First-principles data

At the LAK level, cubic Cu<sub>3</sub>N (+1.5% biaxial strain in the (001) plane) shows a volume of 14.8 Å³/atom. As measured, unstrained Cu3N (Pm-3m) has a volume of 13.87 Å³/atom (diffraction). At the PET-OMat-S (machine-learned potential) level, Pt2NiGe (space group Fmmm) shows a volume of 14.2 Å³/atom.